Calculated properties

Q: What does PBEsol+D3(BJ) give for Cs2SiAs2 [Ibam]?
A: The cell volume per atom is 32.7 Å3/atom.
When it is measured, the volume is 35.06 Å³/atom (diffraction).

Q: What does r2SCAN give for AgKTe [No. 189]?
A: The heat of formation is -0.69 eV/atom.

Q: What does AM05 give for Al2Bi2BaO7 [No. 155] (-0.75% biaxial strain in the (0001) plane)?
A: The calculated band gap is 3.19 eV.

Q: What does PBEsol give for NiAu8 [I4/mmm]?
A: The cell volume per atom is 16.3 Å3/atom.